[GGA-PBEsol] Ge1 Sc1 Y1 [I4/mmm]: cell volume per atom = 22.5 Å^3/atom
[GGA-PBEsol] Ag1 Al1 Cu1 [I4mm]: cell volume per atom = 14.1 Å^3/atom
[GGA-PBE] Al1 Ru2 Ta1 [P4/mmm], +1.5% uniaxial strain along [100]: cell volume per atom = 14.9 Å^3/atom
[LDA] Ge1 Mo1 Si3 Ta1 [P4mm]: cell volume per atom = 14.0 Å^3/atom
[SevenNet-0 (machine-learned potential)] Ge1 O8 Si1 Zr2 [I-4]: cell volume per atom = 10.5 Å^3/atom
[MACE-MPA-0 (machine-learned potential)] BiInH6 [P4/mmm], P4/mmm order with 67% unlike pairs: cell volume per atom = 16.3 Å^3/atom
[GGA-PBEsol] Al1 Cu1 Ge1 Se4 [I-4], +2% biaxial strain in the (100) plane: cell volume per atom = 23.2 Å^3/atom
[MACE-MPA-0 (machine-learned potential)] As2 Ba1 Co1 Pt1 [I-4m2] (remark: not the ground state): cell volume per atom = 21.5 Å^3/atom
[GGA-PBEsol] O6 Sn1 Sr2 Ti1 [P4/mmm], at 5 GPa: cell volume per atom = 12.3 Å^3/atom
[PET-OMat-S (machine-learned potential)] Ge1 Pt2 Si1 [P21]: cell volume per atom = 16.0 Å^3/atom
[GGA-PBEsol] Al1 Cu2 Ir1 [R3m], at 5 GPa: cell volume per atom = 12.4 Å^3/atom
[GGA-PBE] H1 Na1 O1 [P4/nmm] (remark: doubtful): cell volume per atom = 14.8 Å^3/atom [expt.: H1 Na1 O1 (P21/m): volume = 10.98 Å³/atom (diffraction)]
[revTPSS] Co1 Ni1 Ru1 [Cm], +2.4% biaxial strain in the (100) plane: cell volume per atom = 11.8 Å^3/atom
[MACE-MPA-0 (machine-learned potential)] Co1 O1 S1 Zn1 [P3m1], +2.4% biaxial strain in the (0001) plane: cell volume per atom = 16.0 Å^3/atom
[MACE-MPA-0 (machine-learned potential)] Al1 K1 Te2 [I4/mcm], +1% biaxial strain in the (001) plane: cell volume per atom = 34.4 Å^3/atom
[PET-OMat-S (machine-learned potential)] Ge3 Ni2 Pt4 [Amm2]: cell volume per atom = 14.9 Å^3/atom
[SevenNet-0 (machine-learned potential)] Se1 Te1 Zn2 [R3m], +1% uniaxial strain along [0001]: cell volume per atom = 26.7 Å^3/atom
[GGA-PBEsol] Bi2 Cu1 Mg1 Sr1 [P3m1]: cell volume per atom = 28.6 Å^3/atom
[rigid-ion Morse (force field)] Ge1 O6 Si2 [C2]: cell volume per atom = 13.7 Å^3/atom
[EAM (force field)] CsCl-type AlNi: cell volume per atom = 13.3 Å^3/atom [expt.: volume = 11.96 Å³/atom (diffraction)]
[SevenNet-l3i5 (machine-learned potential)] B2 PdAl [Pm-3m]: cell volume per atom = 14.6 Å^3/atom
[MACE-MPA-0 (machine-learned potential)] Al1 B2 Ga1 N4 [P-42m]: cell volume per atom = 8.3 Å^3/atom
[MACE-MPA-0 (machine-learned potential)] GaAlBi2 [Pmc21]: cell volume per atom = 33.0 Å^3/atom
[GGA-PBEsol] Cd1 S1 Se1 Zn1 [R3m]: cell volume per atom = 23.5 Å^3/atom